Simulation summary

Compound & Space group & System & Theory & Remark & Volume [Å³/atom] & experimental value \\
\hline
Na$_{2}$MgZnAs$_{2}$ & No. 115 & - & DFT (LDA) & - & 20 & - \\
PdNi$_{2}$ & No. 194 & - & DFT-PBE & - & 13 & - \\
ordered Ga$_{0.25}$Al$_{0.75}$N & No. 6 & (001) in-plane biaxial strain of +0.75% & DFT-PBEsol & - & 11 & - \\
ordered Sc$_{0.75}$Al$_{0.25}$N & No. 12 & P = 6 GPa & DFT-PBE & - & 11 & - \\
CSiO$_{4}$ & No. 44 & - & DFT-PBEsol & - & 12 & - \\
Ba$_{2}$CoS$_{2}$Br$_{2}$ & No. 139 & treated as non-magnetic & DFT-PBE & - & 27 & - \\
MoCr2Si6 & C222 & +1% biaxial strain in the (001) plane & DFT-PBE & - & 13 & - \\
LaNaOS & No. 129 & - & DFT-PBE & - & 20 & - \\
KAgBrI & No. 160 & P = 0.5 GPa & DFT-PBE & - & 33 & - \\
cubic perovskite barium metatitanate & - & [111] axis strained uniaxially by +1.5% & rigid-ion Morse (force field) & - & 13 & unstrained BaTiO3 (Pm-3m): volume 12.87 Å³/atom (diffraction) \\
Ge3Si & P-4m2 & -2% biaxial strain in the (100) plane & DFT (LDA) & - & 21 & - \\
Pb$_{3}$HgSnS$_{5}$ & No. 107 & P = 2 GPa & vdW-DF-cx & - & 24 & - \\
Ge2STe & Cm & - & DFT-PBEsol & - & 23 & - \\
Mn$_{3}$AlC & No. 221 & [110] axis strained uniaxially by -0.8% & DFT-PBE & - & 11 & - \\
4H-carborundum & No. 186 & (0001) in-plane biaxial strain of +1.5% & DFT-PBEsol & - & 11 & unstrained SiC (R3m): volume 10.33 Å³/atom (diffraction) \\
Pt4PdNi3Si8 & Pm & -2.4% biaxial strain in the (001) plane & DFT (LDA) & - & 13 & - \\
ordered In$_{0.75}$Al$_{0.25}$N & No. 6 & - & r2SCAN+D3(BJ) & - & 14 & - \\
Ge2Si3 & C2/m & - & Tersoff (force field) & - & 21 & - \\
lithium metathioborate (LiBS$_{2}$) & No. 156 & [0001] axis strained uniaxially by -1% & rev-vdW-DF2 & - & 15 & - \\
Na4SbVAs4 & No. 23 & - & PET-MAD-S 1.6 (machine-learned potential) & - & 27 & - \\
Li8CoO6 & P63cm & - & MACE-MPA-0 (machine-learned potential) & - & 10 & - \\
MgZn2O3 & Imm2 & -1.6% biaxial strain in the (001) plane & rigid-ion Morse (force field) & - & 12 & - \\
Li$_{2}$TaNbO$_{6}$ & No. 5 & [001] axis strained uniaxially by +3% & DFT-PBEsol & - & 12 & - \\
ordered HgSe$_{0.5}$Te$_{0.5}$ & No. 115 & - & DFT (LDA) & - & 31 & - \\
Li & Im-3m & started as bcc & MEAM (force field) & - & 22 & volume 21.63 Å³/atom (293 K, diffraction) \\
HfVN$_{2}$ & No. 123 & [100] axis strained uniaxially by -2.4% & DFT-PBE & not the ground state & 10 & - \\
IrCo & No. 166 & (0001) in-plane biaxial strain of -0.5% & MACE-MPA-0 (machine-learned potential) & - & 13 & - \\
4H hexagonal metallic silver & - & (0001) in-plane biaxial strain of +1.2% & vdW-DF-cx & - & 17 & unstrained Ag (P63/mmc): volume 18.04 Å³/atom (diffraction) \\
TiBi2S6 & Fdd2 & +1.5% biaxial strain in the (001) plane & DFT (LDA) & doubtful: it relaxed to a cell whose proportions differ from the given one's by over 8% & 28 & - \\
CSi7 & R3 & - & DFT (LDA) & - & 15 & - \\
ordered Mg$_{0.75}$Hg$_{0.25}$O & No. 65 & (100) in-plane biaxial strain of -2.25% & SCAN & - & 10 & - \\
NaCuSe & No. 129 & [110] axis strained uniaxially by +1% & DFT (LDA) & - & 18 & unstrained NaCuSe (P4/nmm): volume 19.11 Å³/atom (diffraction) \\